Computed values

At the r²SCAN level, TaAg2Cu3 in P4mm (at 4 GPa) shows a dilatation ΔV/V of -2.550 %.

At the HSE06+BSE level, Na2RbCsS2 in No. 99 shows a refractive index n at 589 nm with electron-hole interaction of 2.241.

According to GGA-PBEsol, Al2NP in No. 31 (at 6 GPa) has an average volume per atom of 14 Å3/atom.

According to r2SCAN+D3(BJ)-ATM, ZnTlAlSeTe3 in P1 has a theoretical bandgap energy of 0.5 eV.

At the optB86b-vdW level, InZn2Sc in No. 123 shows a heat of formation of -0.3 eV atom⁻¹.

At the PET-MAD-S 1.6 (machine-learned potential) level, In3CuLu in No. 107 shows a K0 of 72 GPa.

At the r2SCAN+SOC level, Zr3TiIn2C2 in P3m1 shows a heat of formation of -0.8 eV atom⁻¹.

According to r2SCAN+D3(BJ), MgIn2Se4 in I422 (remark: without LO-TO splitting) has a top zone-centre optical mode of 258 cm⁻¹.

According to optB88-vdW, LaLi3As2 in No. 164 (remark: without LO-TO splitting) has a top zone-centre optical mode of 418 cm⁻¹.

According to HSE06, CdZn2BeSeTe3 in No. 6 has a theoretical bandgap energy of 1.8 eV.

According to GGA-PBEsol, ZnPb2S3 in No. 63 has a lowest zone-centre optic mode frequency (negative when imaginary) of -151.4 cm⁻¹.

According to GW (G0W0@PBEsol), VF5 in No. 85 (at 6 GPa) has a theoretical bandgap energy of 6.9 eV.

According to WC, AlGaN2 in No. 123 has a theoretical Eg (direct) of 2.014 eV.

At the PET-OMat-S (machine-learned potential) level, SrC2-II in C2/c shows an average volume per atom of 19 Å3/atom. Experimentally, it has a volume of 19.25 Å³/atom (diffraction).

According to LDA, Al2GaB2N5 in No. 8 has a heat of formation of -1.3 eV atom⁻¹.

According to r2SCAN+rVV10, Cd3HgSeTe3 in No. 156 has a theoretical bandgap energy of 0.3 eV.

At the N12 level, inverse perovskite SnSr3O (biaxial ε∥ = -2.4%, (001) plane) shows a ΔE vs. the undeformed cell of 11.61 meV per atom and a mean in-plane normal stress in the tension-positive convention of -2.858 GPa.

At the GGA-PBEsol level, Cs2TiF4Cl2 in C2/m (-0.8% biaxial strain in the (001) plane) shows a ΔE vs. the undeformed cell of 0.331 meV per atom and a mean in-plane normal stress in the tension-positive convention of -0.249 GPa.

At the PET-OMat-S (machine-learned potential) level, Zn3Fe3Ru2OsTa3 in No. 44 shows a heat of formation of -0.2 eV atom⁻¹.

According to LDA, 8H-SiC has a theoretical bandgap energy of 1.7 eV. In the lab, it shows a band gap of 2.8 eV (8-layer polytype, optical).

According to r²SCAN, TaCs2SBr5 in No. 107 (remark: doubtful) has a hole effective mass mh* harmonically averaged over directions of 1.557 m_e.

At the optB86b-vdW level, face-centered cubic Pd (biaxial ε∥ = +0.75%, (111) plane) shows an average volume per atom of 15 Å3/atom. Measurements on unstrained Pd (Fm-3m) find a volume of 14.75 Å³/atom (diffraction).

According to r²SCAN, Al2Se5 in I4/m (-2% uniaxial strain along [100]) has an average volume per atom of 25 Å3/atom.

At the r²SCAN level, HgNa2Se2 in No. 139 shows an average high-frequency dielectric constant of 4.136 and a direction-averaged n(0) of 2.034.

At the r2SCAN+D3(BJ) level, CsMgAgSe2 in Cmme shows a hole effective mass mh* harmonically averaged over directions of 0.766 m_e.

According to r²SCAN, CoGe in Pnma (-3% biaxial strain in the (010) plane, other dimensions held) has an average nearest-neighbor distance of 2.279 Å, a d_min(Co–first shell) of 2.279 Å and a d_max from Co to its first coordination shell of 2.391 Å.

At the AM05 level, SrPbBr2Cl2 in P-4m2 shows an average volume per atom of 31 Å3/atom.

According to GGA-PBEsol, In2CuPSe2 in No. 119 (at 2 GPa) has a lowest zone-centre optic mode frequency (negative when imaginary) of 44.09 cm⁻¹.

At the MACE-MPA-0 (machine-learned potential) level, ZrY2As3 in No. 139 shows a lowest zone-centre optic mode frequency (negative when imaginary) of 74.61 cm⁻¹.

According to LAK, α′-FeCo has a total magnetic moment per atom of 2.4 μ_B/atom. Experiment gives it a saturation moment per atom of 2.35 μB (CsCl type (B2), atomically ordered).

According to vdW-DF2, AuAg2LiNa2C6 in No. 5 has an average volume per atom of 21 Å3/atom.

According to HSE06, Al2CaTe4 in No. 97 has a heat of formation of -0.9 eV atom⁻¹.